compound & symmetry & system & theory & remark & result & experiment \\
\hline
TlAgSe2 & R-3m & ε_biax = +2.4% in the (11-20) plane & r2SCAN meta-GGA & - & DOS within ~0.2 eV of EF 0.595 states/eV per atom; mean Fermi velocity ⟨vF⟩ 4.691 10⁵ m/s; mean in-plane stress (negative in compression) 1.681 GPa & - \\
Fr4Br3I & Cmmm & - & DFT (PBEsol) & - & lowest optical phonon frequency at Γ (imaginary shown as negative) 17.79 1/cm; average ε∞ 2.819; polarization-averaged long-wavelength refractive index 1.679 & - \\
Cs2K2OAt2 & I4/mmm & - & r2SCAN+rVV10 & - & V/N 40.7 A^3/atom & - \\
Rh3Al5 & P4mm & - & r2SCAN meta-GGA & - & DOS within ~0.2 eV of EF 0.428 states/eV per atom & - \\
ZrY2P3 & I4/mmm & biaxially strained by +1% in the (001) plane, cell otherwise fixed & r2SCAN meta-GGA & - & calculated band gap Eg 0.00 eV & - \\
PbBeSb2 & I-42d & ε_biax = +2% in the (100) plane & HSEsol & - & calculated band gap Eg 0.00 eV & - \\
CuInSe2 & P-4m2 & -3% biaxial strain in the (001) plane & HSE06 hybrid DFT & - & calculated minimum direct energy gap 0.757 eV & unstrained CuInSe2 (chalcopyrite, I-42d): band gap 1.04 eV (single crystal, 300 K, spectroscopic ellipsometry) \\
In3GaSeS3 & Pm & -1% biaxial strain in the (001) plane & PET-OMat-S (machine-learned potential) & - & strain energy 0.555 meV per atom; mean in-plane stress (negative in compression) -0.345 GPa & - \\
ZnLi2GeTe4 & I-42m & - & PBEsol+D3(BJ) & - & average electron effective mass 0.22 mₑ & - \\
InV3O6 & R3 & - & SOGGA & - & magnetic moment per atom 0.60 Bohr magnetons per atom & - \\
Al5N2As3 & R3m & pressure: 3 GPa & WC & - & DOS within ~0.2 eV of EF 0.070 states/eV per atom & - \\
ZnRbAs & P63/mmc & - & DFT (PBEsol) & doubtful: the gap is so narrow that the bands may be inverted & average electron effective mass 0.04 mₑ & - \\
InBi & P4/nmm & +0.8% biaxial strain in the (001) plane & DFT (PBEsol) & - & perpendicular strain ε⊥ along the (001) normal -1.066 % & - \\
InNb5 & P4/mmm & ε_biax = +3.6% in the (001) plane & DFT-LDA & - & DOS within ~0.2 eV of EF 0.798 states/eV per atom & - \\
CoScC2 & P4/nmm & - & DFT (PBEsol) & - & DOS within ~0.2 eV of EF 0.168 states/eV per atom & - \\
In6AuAg2Ni3 & R-3 & - & r2SCAN meta-GGA & - & V/N 19.8 A^3/atom & - \\